Calculated properties

1. TiZrSi, thin (001)-oriented layer, around 7 Å in thickness, indices relative to the ordered structure's axes: r²SCAN work function 3.14 eV
2. RuPS (001) surface (P21/c), 8.1 Å slab: BLYP work function 4.62 eV
3. Ni2PtCo3Fe4 (110) surface (P4mm), 6.0 Å slab: HSE work function 4.91 eV
4. Sc6Sb3AsSe2 (C2/m), (010) surface, 11.8 Å film: vdW-DF-cx work function 3.54 eV
5. PbCa (101) surface (P4/mmm), 11.2 Å slab: GGA-PBEsol work function 3.47 eV
6. CaMgAl (P-62m), (10-10) surface, 13.5 Å film: WC work function 2.37 eV
7. Ru3Nb2Ti (11-20) surface (P-3m1), 8.8 Å slab: HSE work function 4.57 eV
8. SnTaS4 (C2/m), atomically thin sheet, 1-layer slab: rVV10 (remark: doubtful) work function 5.67 eV
9. Mo2Ta5 (001) surface (C2/m), 21.5 Å slab: GGA-PBEsol work function 3.83 eV
10. Ga5Mn2 (100) surface (P4/mbm), 4.3 Å slab: r²SCAN (remark: doubtful) work function 4.39 eV
11. V4SiSb2 (I4/mcm), (101) surface, 6.3 Å film: GGA-PBEsol work function 4.39 eV
12. InZn2Hf3 (101) surface (P4/mmm), 11.7 Å slab: mBEEF work function 4.04 eV
13. Ir2HfMg (110) surface (P4/mmm), 9.1 Å slab: DFT-LDA work function 4.38 eV
14. MoNbHf2C4 (11-20) surface (R3m), 8.0 Å slab: MS0 work function 3.59 eV
15. ZnPtSrBa (11-20) surface (R3m), 8.9 Å slab: DFT-LDA work function 2.92 eV
16. Ni2Mo (10-10) surface (P6/mmm), 10.5 Å slab: r²SCAN work function 4.85 eV
17. Zn4PtLa5 (110) surface (P4/mmm), 5.2 Å slab: r²SCAN work function 2.72 eV
18. inverse Heusler CoMn2Sb (110) surface, 8.3 Å slab: GGA-PBEsol (remark: doubtful) work function 4.41 eV
19. Ni3Rh2 (10-11) surface (R-3m), 8.9 Å slab: HSE (remark: doubtful: the run may have ended in a false, metastable or unconverged electronic or spin state) work function 4.37 eV
20. Al3Ir (100) surface (P42/mnm), 9.8 Å slab: HSE work function 4.51 eV
21. MoV5 (100) surface (C2/m), 11.0 Å slab: r²SCAN work function 3.90 eV
22. Ag2PdSc3 (110) surface (P4/mmm), 9.4 Å slab: HSE work function 3.48 eV
23. TiPt3 (I4/mmm), (100) surface, 7.8 Å film: r²SCAN work function 4.85 eV [experimental value: TiPt3 (Pm-3m): work function = 5.02 eV (single crystal, (111) face, ultraviolet photoelectron spectroscopy)]
24. CoHf4P (101) surface (P4/mcc), 8.1 Å slab: SOGGA work function 3.64 eV